DFT (LDA) predicts that MnCoB<sub>2</sub> (P2<sub>1</sub>/m) has a total magnetic moment per atom of 0.43 Bohr magnetons per atom. Measurements on Co0.5Mn0.5B (alloy, Pnma) find a saturation moment per atom of 0.4245 μB (VSM).
DFT-PBE predicts that FePtPdNi (Pmmm) has a total magnetic moment per atom of 1.19 Bohr magnetons per atom.
revPBE gives WFe (Cmmm) (-1% uniaxial strain along [001]) a total magnetic moment per atom of 0.00 Bohr magnetons per atom.
MS2 gives TaRuCoPt (P4mm) (remark: doubtful) a total magnetic moment per atom of 0.27 Bohr magnetons per atom.
r2SCAN+rVV10 predicts that AgCoPdSn (Pm) has a total magnetic moment per atom of 0.44 Bohr magnetons per atom.
DFT-PBEsol predicts that YHfFe<sub>4</sub> (F-43m) has a total magnetic moment per atom of 1.01 Bohr magnetons per atom.
DFT-PBEsol predicts that AgRu<sub>3</sub> (Pm-3m) has a total magnetic moment per atom of 0.39 Bohr magnetons per atom.
DFT-PBEsol predicts that Fe<sub>3</sub>PtNi (P4mm) (+0.8% uniaxial strain along [001]) (remark: doubtful) has a total magnetic moment per atom of 1.80 Bohr magnetons per atom.
DFT-PBE predicts that Ti4NiAl11 (P4mm) has a total magnetic moment per atom of 0.05 Bohr magnetons per atom.
RPBE predicts that RuAg (P-6m2) has a total magnetic moment per atom of 0.61 Bohr magnetons per atom.
revPBE gives Ba2MnNiO6 (P4/mmm) a total magnetic moment per atom of 0.42 Bohr magnetons per atom.
DFT (r2SCAN) gives MnFeCo3Ni3 (R-3m) (+1.6% biaxial strain in the (0001) plane) a total magnetic moment per atom of 1.70 Bohr magnetons per atom.
PBE0 predicts that MgZnV2F10 (C2) has a total magnetic moment per atom of 0.29 Bohr magnetons per atom.
AM05 gives Ba<sub>2</sub>SiVS<sub>6</sub> (P-3m1) a total magnetic moment per atom of 0.10 Bohr magnetons per atom.
DFT (r2SCAN) predicts that FePtNi<sub>6</sub> (Fm-3m) has a total magnetic moment per atom of 0.98 Bohr magnetons per atom.
optB86b-vdW gives CoCu (P-6m2) a total magnetic moment per atom of 0.81 Bohr magnetons per atom.